DFT results

According to DFT-r2SCAN, In₃GaBr₃ [Pm3̄m] has a lattice constant a of 5.923 Å.
As measured, CaB2SnO6 (R-3) has a = 4.853 Å (nordenskiöldine) and a density of 4.2 g/cm³ (nordenskiöldine). At the DFT-PBEsol level, nordenskiöldine (CaB₂SnO₆) shows a lattice constant a of 4.877 Å, a lattice constant c of 16.06 Å, a density of 4.163 g/cm³, a mean distance to the nearest neighbour of 1.549 Å and a mean distance from B to its 3 nearest neighbours of 1.383 Å.
At the DFT-PBEsol level, TiWSi₄ [F222] shows a lattice constant a of 4.648 Å, a lattice constant b of 8.186 Å, a lattice constant c of 8.536 Å, a density of 7.037 g/cm³, a mean distance to the nearest neighbour of 2.505 Å and a shortest distance between two atoms of 2.483 Å.
At the DFT-PBEsol level, a C-for-N substitution in rock-salt aluminum nitride (dopant: C, 3.7%) shows a lattice constant a of 4.054 Å, a mean distance from the doped site to its 6 nearest neighbours of 2.027 Å and a change in volume per atom of 0.636 %.
Measurements on CsPbBr3 (Pm-3m) find a = 5.874 Å (perovskite, high-temperature form). Measurements on CsPbBr3 (orthorhombic, Pnma) find a density of 4.86 g/cm³. At the DFT-PBEsol level, cubic cesium lead bromide [Pm3̄m] shows a lattice constant a of 5.867 Å, a density of 4.768 g/cm³, a mean distance to the nearest neighbour of 3.176 Å and a mean distance from Pb to its 6 nearest neighbours of 2.933 Å.
At the DFT-PBEsol level, TiCrC₂ [R3̄m] shows a lattice constant a of 2.930 Å, a lattice constant c of 14.43 Å, a density of 5.753 g/cm³, a mean distance to the nearest neighbour of 2.057 Å and a mean distance from Cr to its 6 nearest neighbours of 2.039 Å.
Measurements on CeO2 (Fm-3m) find a = 5.42 Å (fluorite, high-surface-area catalyst powder aged at 600 C) and a density of 7.3 g/cm³ (approximate). At the DFT-PBEsol level, fluorite ceria shows a lattice constant a of 5.398 Å, a density of 7.269 g/cm³, a mean distance to the nearest neighbour of 2.337 Å and a mean distance from Ce to its 8 nearest neighbours of 2.337 Å.
According to rev-vdW-DF2, a Cl-for-Te substitution (site 1 of 8) in Ti₂WMoTe₈ [P3m1] (substitution level 1/24) has a lattice constant a of 3.598 Å, a lattice constant c of 27.88 Å, a mean distance from the doped site to its 3 nearest neighbours of 2.523 Å and a change in volume per atom of -0.585 %.
At the DFT-PBEsol level, a Ba-for-Sr substitution in cubic perovskite strontium titanate (substitution level 1/8) shows a lattice constant a of 3.907 Å, a mean distance from the doped site to its 12 nearest neighbours of 2.800 Å and a change in volume per atom of 0.894 %.
At the DFT-r2SCAN level, P on a lattice site in diamond cubic tin (substitution level 1/32) shows a lattice constant a of 6.546 Å, a mean distance from the doped site to its 4 nearest neighbours of 2.673 Å and a change in volume per atom of -0.982 %.
At the PBE+D3(BJ) level, WMoS₃Te [Imm2] shows a lattice constant a of 3.235 Å, a lattice constant b of 25.67 Å and a lattice constant c of 5.558 Å.
According to DFT-PBEsol, a N-for-O substitution in CuO (cupric oxide) [P4₂/mmc] (substitution level 1/16) has a lattice constant a of 2.895 Å, a lattice constant c of 5.093 Å, a mean distance from the doped site to its 4 nearest neighbours of 1.889 Å and a change in volume per atom of -0.340 %.
Experimentally, Lu2Pd2Pb (P4/mbm) has a = 7.693, c = 3.56 Å (diffraction). According to DFT-r2SCAN, Lu₂Pd₂Pb [P4/mbm] has a lattice constant a of 7.716 Å and a lattice constant c of 3.595 Å.
At the DFT-r2SCAN level, a Ga-for-Al substitution (next to 9 Al and 3 Mo) in MoAl₅ [R3̄c] (dopant: Ga, 10%) shows a lattice constant a of 4.917 Å, a lattice constant c of 26.08 Å, a mean distance from the doped site to its 12 nearest neighbours of 2.784 Å and a change in volume per atom of 0.130 %.
According to DFT-r2SCAN, a Ge-for-Sb substitution (next to 1 Ga and 3 In) in In₂Ga₃As₃Sb₂ [P1] (substitution level 1/6) has a lattice constant a of 4.232 Å, a lattice constant b of 4.232 Å, a lattice constant c of 17.64 Å, a mean distance from the doped site to its 4 nearest neighbours of 2.548 Å and a change in volume per atom of -1.753 %.
At the DFT-PBEsol level, Fe3Sn [Fm-3m] shows a lattice constant a of 5.928 Å, a density of 9.126 g/cm³, a mean distance to the nearest neighbour of 2.567 Å and a shortest distance between two atoms of 2.567 Å.
In the lab, AlP (F-43m) shows a = 5.451 Å (cubic) and a density of 2.4 g/cm³ (cubic, 300 K). At the DFT-PBEsol level, zinc-blende AlP [F-43m] shows a lattice constant a of 5.470 Å, a density of 2.352 g/cm³, a mean distance to the nearest neighbour of 2.369 Å and a mean distance from P to its 4 nearest neighbours of 2.369 Å.
Measurements on Pt3Fe (Pm-3m) find a = 3.9 Å (cP4) and a density of 18.42 g/cm³ (isoferroplatinum, calculated from X-ray cell). According to DFT-PBEsol, L12 Pt3Fe [Pm-3m] (remark: not the ground state) has a lattice constant a of 3.855 Å, a density of 18.58 g/cm³, a mean distance to the nearest neighbour of 2.726 Å and a shortest distance between two atoms of 2.726 Å.
At the DFT (LDA) level, a F-for-O substitution in ZrO₂ (zirconia) [P4₂/nmc] (substitution level 1/16) shows a lattice constant a of 3.576 Å, a lattice constant c of 5.073 Å, a mean distance from the doped site to its 10 nearest neighbours of 2.405 Å and a change in volume per atom of 0.289 %.
According to DFT-PBE, an Au-for-Ag substitution in Ca₄Ag₂PbBi [R3̄m] (substitution level 1/8) has a lattice constant a of 5.396 Å, a lattice constant c of 26.55 Å, a mean distance from the doped site to its 14 nearest neighbours of 3.517 Å and a change in volume per atom of -0.231 %.
According to rVV10, WMo₃Se₂Te₆ [Imm2] has a lattice constant a of 3.536 Å, a lattice constant b of 28.18 Å and a lattice constant c of 6.114 Å.
At the DFT-r2SCAN level, an Al-for-Zn substitution (site 3 of 3) in CdZn₅ [P6̄m2] (substitution level 1/20) shows a lattice constant a of 2.855 Å, a lattice constant c of 13.34 Å, a mean distance from the doped site to its 12 nearest neighbours of 2.774 Å and a change in volume per atom of 0.700 %.
At the DFT (LDA) level, W₂Re [Fmmm] shows a lattice constant a of 3.108 Å, a lattice constant b of 4.413 Å, a lattice constant c of 13.19 Å, a density of 20.33 g/cm³, a mean distance to the nearest neighbour of 2.682 Å and a shortest distance between two atoms of 2.682 Å.
According to DFT-r2SCAN, Ti₅NbC₃N₃ [Cm] has a lattice constant a of 10.13 Å, a lattice constant b of 3.049 Å, a lattice constant c of 8.646 Å and a β of the conventional cell of 115.3 °.
In experiments on HfPd3 (P63/mmc), a = 5.606, c = 9.211 Å (TiNi3 type). At the DFT-PBE level, D024 HfPd₃ shows a lattice constant a of 5.660 Å and a lattice constant c of 9.289 Å.
According to DFT (LDA), a Pb-for-Hf substitution (site 1 of 2) in Hf₃ZrN₄ [Imm2] (dopant: Pb, 8.33%) has a lattice constant a of 3.137 Å, a lattice constant b of 10.85 Å, a lattice constant c of 5.429 Å, a mean distance from the doped site to its 6 nearest neighbours of 2.437 Å and a change in volume per atom of 2.679 %.
At the DFT-r2SCAN level, Sn₂Si₃Ge₅ [C2] shows a lattice constant a of 12.84 Å, a lattice constant b of 5.770 Å, a lattice constant c of 9.086 Å, a density of 4.755 g/cm³, a mean distance to the nearest neighbour of 2.450 Å and a β of the conventional cell of 134.7 °.
According to DFT-r2SCAN, a Sc-for-Y substitution in C14 YOs₂ (dopant: Sc, 8.33%) has a lattice constant a of 5.263 Å, a lattice constant c of 8.893 Å, a mean distance from the doped site to its 16 nearest neighbours of 3.125 Å and a change in volume per atom of -0.586 %.
According to DFT-PBEsol, layered LiTiO₂ has a lattice constant a of 2.878 Å and a lattice constant c of 14.82 Å.
At the DFT-PBE level, a Cd-for-In substitution (site 2 of 2) in In₂Ga₃AlP₆ [Cm] (dopant: Cd, 16.7%) shows a lattice constant a of 13.30 Å, a lattice constant b of 3.977 Å, a lattice constant c of 11.35 Å, a mean distance from the doped site to its 4 nearest neighbours of 2.532 Å and a change in volume per atom of -0.268 %.
At the DFT-PBE level, Sb substituting for Ge in SnGeSi6 [P-42m] (1 in 4) shows a lattice constant a of 5.654 Å, a lattice constant c of 5.710 Å, a mean distance from the doped site to its 4 nearest neighbours of 2.621 Å and a change in volume per atom of 1.102 %.
In experiments on Au2PbP2 (Cmcm), a = 3.236, b = 11.371, c = 11.218 Å (diffraction, on the paper's own axes). According to DFT-PBE, Au₂PbP₂ [Cmcm] has a lattice constant a of 3.304 Å, a lattice constant b of 11.59 Å, a lattice constant c of 11.39 Å, a density of 10.10 g/cm³, a mean distance to the nearest neighbour of 2.429 Å and a mean distance from Pb to its 9 nearest neighbours of 3.263 Å.